First-principles data

With GGA-PBEsol, we obtain for SrIn4AgPd2 [No. 71] a formation energy of -0.47 eV per atom. With r²SCAN, we obtain for Ti2Ag [No. 139] a formation energy of -0.05 eV per atom. In the lab, Ti2Ag (I4/mmm) shows a formation enthalpy of -6.901 kJ/mol (powder, direct synthesis calorimetry). Calculations on BaCa2MgO [P4/mmm] with GGA-PBEsol yield a formation energy of -1.11 eV per atom. With HSE06, we obtain for Ni6BSi2 [P-62m] (remark: doubtful: it includes the strain energy of another functional's geometry) a formation energy of -0.48 eV per atom. With GGA-PBEsol, we obtain for hexagonal Sc3In [P63/mmc] a formation energy of -0.32 eV per atom. With GGA-PBEsol, we obtain for BaPtAu4 [No. 65] a formation energy of -0.48 eV per atom. With r²SCAN, we obtain for MgCd3S4 [I-42m] a formation energy of -1.04 eV per atom. With r²SCAN, we obtain for In3AlP3Sb [No. 160] a formation energy of -0.32 eV per atom. Calculations on Sr2CaSb2 [Cmc21] with GGA-PBEsol yield a formation energy of -1.02 eV per atom. With PBEsol+D3(BJ), we obtain for ordered Mg0.8Zn0.2O [No. 139] (remark: doubtful: it includes the strain energy of another functional's geometry) a formation energy of -2.77 eV per atom. Calculations on Sc2MnNiAu8 [No. 139] with r2SCAN+rVV10 yield a formation energy of -0.45 eV per atom. With r²SCAN, we obtain for Mo2RhC [No. 194] a formation energy of -0.06 eV per atom. Calculations on Sr2Pt2Sn [No. 71] with rev-vdW-DF2 yield a formation energy of -0.79 eV per atom. With rSCAN, we obtain for indium monoselenide [No. 140] (remark: doubtful: it includes the strain energy of another functional's geometry) a formation energy of -0.56 eV per atom. Experiment gives InSe (phase not stated) a formation enthalpy of -28 kcal/mol (298 K). Calculations on Ti3HfAl2C2 [P3m1] with HSE06 yield a formation energy of -0.81 eV per atom. With r²SCAN, we obtain for LaAl3C3 [P63/mmc] a formation energy of -0.33 eV per atom. With r²SCAN, we obtain for ZnSn4SeTe4 [No. 107] a formation energy of -0.25 eV per atom. Calculations on YZnSn2 [No. 129] with r²SCAN yield a formation energy of -0.49 eV per atom. Calculations on TiGaSi [No. 63] with r2SCAN-L yield a formation energy of -0.44 eV per atom. With SCAN, we obtain for ZnWO4 [I41/a] (remark: doubtful: it includes the strain energy of another functional's geometry) a formation energy of -2.01 eV per atom. In the lab, ZnWO4 (monoclinic, P2/c) shows a formation enthalpy of -1230.9 kJ/mol (298 K). With MS2, we obtain for CaAg3Ga2 [No. 65] (remark: doubtful: it includes the strain energy of another functional's geometry) a formation energy of -0.28 eV per atom. With HSE06, we obtain for Y2LiSi2 [P4/mbm] a formation energy of -0.73 eV per atom. With SCAN+rVV10, we obtain for SnCd2Te3 [No. 31] (remark: doubtful: it includes the strain energy of another functional's geometry) a formation energy of -0.27 eV per atom. With SG4, we obtain for BeZn3Te4 [No. 121] a formation energy of -0.34 eV per atom. With r2SCAN+D3(BJ), we obtain for K2Pd3Se4 [Fmmm] a formation energy of -0.79 eV per atom. With LDA, we obtain for Cs4Hg2PAs [No. 187] (remark: doubtful: it includes the strain energy of another functional's geometry) a formation energy of -0.20 eV per atom. With r2SCAN+rVV10, we obtain for HgGe2ZnTe4 [C2/m] (remark: doubtful: it includes the strain energy of another functional's geometry) a formation energy of -0.08 eV per atom. With MACE-MPA-0 (machine-learned potential), we obtain for SrLuAuS3 [No. 63] a formation energy of -1.55 eV per atom. Calculations on Mg2Sn2GeO8 [No. 5] with r²SCAN yield a formation energy of -2.13 eV per atom. Calculations on Ca3SeC3 [Cmmm] with SevenNet-l3i5 (machine-learned potential) yield a formation energy of -0.60 eV per atom. Calculations on HfCuAg3Zn [No. 160] with GGA-PBEsol yield a formation energy of 0.10 eV per atom. Calculations on MgLuCuP2 [No. 156] with AM05 (remark: doubtful: it includes the strain energy of another functional's geometry) yield a formation energy of -0.86 eV per atom.